First-principles data

Calculations on Y2Pt5Si2 [P4/mmm] with PBEsol (remark: doubtful) yield a density of states within about 0.2 eV of the Fermi level of 0.371 states/eV per atom.
Calculations on tin(II) diphosphate [P2_1/c] (on the lattice of Cu2P2O7) with r2SCAN yield an electron effective mass of 0.50 m_e.
Calculations on Ta4CoCu3Al4 [Amm2] with r2SCAN yield a volume of 14.2 Å³/atom.
Calculations on Pb4SnSe3Te2 [I4mm] (-1% biaxial strain in the (001) plane) with r2SCAN yield a volume of 31.0 Å³/atom.
With MACE-MPA-0 (machine-learned potential), we obtain for ZrIrGa5 [P4/mmm] a volume of 17.3 Å³/atom.
Experiment gives SiO2 (P41212) a volume of 14.36 Å³/atom (301 K, diffraction). Calculations on alpha-cristobalite silicon dioxide [P4_12_12] with Vashishta (force field) yield a volume of 13.5 Å³/atom.
With HSE06, we obtain for Ca8Bi3PO2 [Amm2] a volume of 25.6 Å³/atom.
With SCAN+rVV10, we obtain for scandium orthoniobate [P-4m2] a volume of 10.5 Å³/atom.
With PBEsol+DMFT, we obtain for V7Pd9 [I4/mmm] a largest lasting moment of a d shell in the paramagnet of 0.793 μB, a largest instantaneous moment of a d shell of 2.143 μB and a mass enhancement of the quasiparticles of 1.612.
With PBEsol, we obtain for Sr3Ga3Ge2TaO14 [P321] an elastic constant C33 of 190.0 GPa, an elastic constant C44 of 48.17 GPa, a Poisson's ratio (Hill average) of 0.306, a longitudinal speed of sound in a polycrystal of 5.339 km/s, a transverse speed of sound in a polycrystal of 2.825 km/s and an elastic Debye temperature of 395.1 K.
Calculations on Au2InBi2 [P6_3/mmc] (at 2 GPa) with MS-B86bl yield a volume of 25.3 Å³/atom.
With PBEsol, we obtain for Tl3GaAlSb5 [Imm2] (+1.6% biaxial strain in the (010) plane) a density of states within about 0.2 eV of the Fermi level of 0.085 states/eV per atom, an energy relative to the unstrained cell of 3.708 meV/atom and a mean in-plane stress, positive in tension of 1.138 GPa.